Computed values

ordered InTe0.5Se0.5, 2D sheet, uniaxially strained in-plane by +1%, normal to a shortest lattice vector by PBEsol → softest optical mode frequency at q = 0 (negative if unstable) 33.36 cm-1
orthorhombic Cs4HFBr2 (Cmmm), -2.4% (010) biaxial strain by PBE → atomic volume 37 Å3/atom
hexagonal Co2IrNiAs2 (P-62m), -1% (0001) biaxial strain by PBE → largest single-site spin moment (m_max) 0.528 Bohr magnetons, E_strained − E_unstrained 1.141 meV atom⁻¹, average in-plane stress (tensile positive) -1.114 GPa
WMoSb2Cl2 (P-6m2) by LDA (VWN) → density of states within about 0.2 eV of the Fermi energy 0.890 states/eV per atom
tetragonal Pt5TlSi (P4/mmm) by PBE → calculated bandgap 0.0 eV
wurtzite ZnSe (P6_3mc) by PBEsol → atomic volume 22 Å3/atom [observed: volume = 22.39 Å³/atom (diffraction)]
cubic Cs2SeBr6 (Fm-3m), ε_[111] = +1.2%, uniaxial by PBEsol → a-axis lattice constant 10.70 Å, D_calc 4.465 g/cm³, mean nearest-neighbour distance 2.843 Å, minimum first-shell distance around Br 2.578 Å, distance from Br to its farthest first-shell neighbor 2.578 Å, average transverse strain -0.232 %
zinc-blende InAs (F-43m), +2.4% (111) biaxial strain by CHGNet 0.3.0 (machine-learned potential) (remark: without LO-TO splitting) → maximum zone-center phonon frequency (no LO-TO splitting) 119 cm-1 [observed: unstrained InAs (F-43m): highest zone-centre phonon = 216.3 cm⁻¹ (Raman line scan)]
VSnS4, 2D sheet, isotropic in-plane strain of +0.75% by PBE → net magnetic moment μ 0.1 μ_B/atom
trigonal KAlMo2O8 (P-3m1), +1.2% (0001) biaxial strain by LDA (remark: doubtful) → electron effective mass 3.69 m₀
marcasite FeS2 (Pnnm), +0.8% uniaxial strain along [001] by r2SCAN (remark: doubtful) → electron effective mass 1.61 m₀
KLiSnN2 (P-4m2) by GW (G0W0@PBEsol) → calculated bandgap 1.3 eV
SrZrCo4Ge4 (C2/m), +1.5% biaxial strain in the (010) plane by SevenNet-l3i5 (machine-learned potential) → atomic volume 16 Å3/atom
orthorhombic FeCoB2 (Pmc2_1), (001) plane strained biaxially by -3.6%, remaining dimensions unchanged by vdW-DF-C09 → density of states within about 0.2 eV of the Fermi energy 0.557 states/eV per atom, spin polarization near the Fermi level -53.59 %, largest single-site spin moment (m_max) 0.914 Bohr magnetons
orthorhombic SiCO4 (C222_1), ε_[001] = -2.4%, uniaxial by PBEsol → atomic volume 10 Å3/atom
tetragonal NaGdO2 (I4_1/amd) by PBEsol+U → net magnetic moment μ 1.8 μ_B/atom
HfSiO4 (I41/amd), +3.38% shear strain between [100] and [001] by r2SCAN → calculated bandgap 5.9 eV [observed: unstrained HfSiO4 (amorphous): band gap = 6.0 eV]
hexagonal Li3P (P6_3/mmc) by HSE03 → calculated bandgap 1.2 eV
cubic CoTiF6 (Fm-3m), -4.5% (001) biaxial strain by HSE06 (remark: not the ground state) → calculated bandgap 3.0 eV
TaTi2PdSi4 (Pmmm) by PBEsol → distance from Si to its farthest first-shell neighbor 2.863 Å
Zr2GeSiO8 (I-4), -1% biaxial strain in the (001) plane by rSCAN → calculated bandgap 4.8 eV
trigonal VSnS2Se2 (P3m1), (0001) plane strained biaxially by +1.6%, remaining dimensions unchanged by r2SCAN+rVV10 → net magnetic moment μ 0.2 μ_B/atom
rhombohedral Cu5CrF8 (R-3m) by PBE+U → atomic volume 14 Å3/atom
orthorhombic PdCuAuSn (Pmm2), -1.2% (100) biaxial strain by MACE-MPA-0 (machine-learned potential) → E_strained − E_unstrained 1.796 meV atom⁻¹, average in-plane stress (tensile positive) -1.480 GPa